monoclinic W3MoS3Se5 [Pm, No. 6] was studied in HSE06, where its theoretical width of the largest electronic gap close to E_F equals 1.429 eV and its theoretical ε(lowest unoccupied) − ε(highest occupied) equals 1.429 eV.
Within r²SCAN, a tin-on-bismuth substitution in double perovskite Bi2MnNiO6 [P21/c, No. 14] (1 out of 8) is found to have an energy of substitution of 0.00 eV.
The neutral tellurium vacancy (next to 4 Mg) in orthorhombic Mg2Cd3Se2Te3 [Imm2, No. 44] (30-atom supercell, referenced to the pure elements) was studied in AM05 (remark: doubtful: it includes the strain energy of another functional's geometry), where its formation enthalpy equals 3.52 eV.
A scandium-on-molybdenum substitution in δ1-molybdenum mononitride (Sc doping level: 25%) was studied in LDA, where its DOS within ~0.4 eV of E_F equals 0.296 states/eV per atom.
Within r²SCAN, tetragonal Co-Ni-Pt-Pd compound Co2NiPt7Pd2 [I4mm, No. 107] is found to have a volume per atom of 14.3 Å³/atom.
Within HSE06, the (100) surface of tetragonal SrGaAlSe4 (strontium gallium aluminum selenide) [P4/nbm, No. 125] (t_film = 7.7 Å) is found to have a theoretical smallest direct gap of 3.512 eV.
IrPd2Ge4 [P-1] was studied in r²SCAN, where its volume per atom equals 16.7 Å³/atom.
Within MACE-MPA-0 (machine-learned potential), SnGe [P63mc] is found to have a volume per atom of 28.6 Å³/atom.
Within HSE06, triclinic Na4In4As3P [P1, No. 1] is found to have a bulk modulus B_0 of 32 GPa.
A tin-on-gallium substitution (site 1 of 3) in trigonal GaAlAs2 (gallium aluminum arsenide) [P3m1, No. 156] (1 out of 12) was studied in HSE06 (remark: doubtful), where its theoretical width of the largest electronic gap close to E_F equals 1.140 eV, its total spin magnetic moment of the cell equals 0.000 Bohr magnetons and its highest spin magnetic moment among all atomic sites equals 0.000 Bohr magnetons.
Within GW (G₀W₀@HSE06), a titanium-on-lanthanum substitution in rhombohedral potassium lanthanum sulfide [R-3m, No. 166] (1 out of 7) is found to have a theoretical width of the largest electronic gap close to E_F of 2.629 eV and a theoretical ε(lowest unoccupied) − ε(highest occupied) of 2.629 eV. In the lab, KLaS2 (R-3m) shows an optical gap of 3.82 eV (at room temperature, from the photoluminescence excitation spectrum, on a lightly Eu-doped single crystal).
Within r²SCAN, a (110)-oriented tetragonal Fe-Pd-Cu compound FePd2Cu surface [P4/mmm, No. 123] (t_film = 3.8 Å) is found to have a mean nearest-neighbour distance of 2.538 Å, a slab thickness between the outermost nuclei of 1.994 Å and a minimum interatomic distance of 2.529 Å.
Al substituting for Si (site 1 of 2) in CaLaAgSi3 [Fmmm] (1 in 12) was studied in HISS, where its DOS within ~0.4 eV of E_F equals 0.290 states/eV per atom.
A (110)-oriented film of Sr-Ca-Au-Ag compound SrCaAuAg (≈8-Å-thick layer) was studied in MS-PBEl, where its DOS within ~0.2 eV of E_F equals 0.651 states/eV per atom.
A selenium-on-chlorine substitution (site 2 of 2) in triclinic Ti2HgCl4 (titanium mercury chloride) [P-1, No. 2] (1 out of 16) was studied in HISS, where its total spin magnetic moment of the cell equals 1 Bohr magnetons and its highest spin magnetic moment among all atomic sites equals 1.474 Bohr magnetons.
Within PET-OMAD-S (machine-learned potential), the neutral hafnium vacancy in tetragonal Hf-Rh-Zn-Ga compound HfRh4Zn2Ga [P4/mmm, No. 123] (32-atom supercell, referenced to the pure elements) is found to have a formation enthalpy of 4.62 eV.